DFT results

formula & space group & case & theory & formation enthalpy [eV atom⁻¹] & experiment \\
\hline
Ba3TiO5 & I4/mcm & - & r²SCAN+rVV10 & -3.24 & - \\
BeB2Se4 & I-42m & - & r2SCAN & -0.31 & - \\
FGaT & P63/mmc & - & r²SCAN+rVV10 & -0.10 & - \\
hafnium trihydride & Pm-3n & - & r2SCAN & -0.32 & - \\
AlMoO4 & C2/m & - & LDA & -2.77 & - \\
SrAsH & R3m & - & r2SCAN & -0.88 & - \\
HoThSbO2 & P4/mmm & - & r2SCAN & -3.04 & - \\
GeCl & P63/mmc & - & vdW-DF3-opt2 & -0.62 & - \\
Sc3SnN & Pm-3m & - & PBEsol & -1.30 & - \\
SrHg3Ge & P4/mmm & - & r2SCAN & -0.32 & - \\
YNiCu4 & P-6m2 & - & r²SCAN+rVV10 & -0.22 & - \\
Mo2N & I41/amd & - & r2SCAN & -0.32 & formation enthalpy = -81.89 kJ/mol, or -0.2829 eV/atom (powder, 298 K, combustion calorimetry) \\
SrYS2 & Fd-3m & - & r2SCAN & -2.34 & - \\
KScH3 & Pm-3m & - & r2SCAN & -0.35 & - \\
Rb2W4O13 & P2 & - & r2SCAN & -2.36 & - \\
PrPt & Cmcm & - & r²SCAN+rVV10 & -1.17 & formation enthalpy = -206.9 kJ/mol (298 K, high temperature calorimetry) \\
KNbO3 & Pnma & - & PBEsol & -2.60 & KNbO3 (orthorhombic perovskite, Amm2): formation enthalpy = -1336 kJ/mol, or -2.769 eV/atom (powder, 298 K, oxide melt solution calorimetry with thermochemical cycle) \\
AuSiP & P63mc & - & r²SCAN+rVV10 & -0.20 & - \\
LiTaO2 & P63/mmc & - & r2SCAN & -2.53 & - \\
TlBaScBr6 & P321 & - & r²SCAN+rVV10 & -1.92 & - \\
KThP3O10 & P212121 & - & r2SCAN & -2.83 & - \\
ZnSeO3 & Pnma & - & r²SCAN+rVV10 & -1.21 & ZnSeO3 (phase not stated): formation enthalpy = -155.9 kcal/mol (298 K) \\
RbTaO2(OH)2 & Pnma & - & r2SCAN & -2.17 & - \\
Re2B3 & P63/mmc & - & r2SCAN & -0.41 & - \\
Nb3ReRu2 & P-3m1 & - & r2SCAN & -0.27 & - \\
ordered Na0.5Li0.5Pt & Imm2 & - & r2SCAN & -0.41 & - \\
Cs3As7 & P1 & - & r2SCAN & -0.47 & - \\
stannous chloride & P-3m1 & treated as non-magnetic & r²SCAN+rVV10 & -1.12 & SnCl2 (Pnma): formation enthalpy = -325.1 kJ/mol (298 K) \\
CaAl2P2 & P63/mmc & - & r2SCAN & -0.89 & - \\
Ti3Mo2Si3B & P63/mcm & - & r2SCAN & -0.74 & - \\
barium zinc oxysulfide & Cmcm & - & r²SCAN+rVV10 & -2.10 & - \\
Fr2LiVO4 & Cmc21 & - & r²SCAN+rVV10 & -2.45 & - \\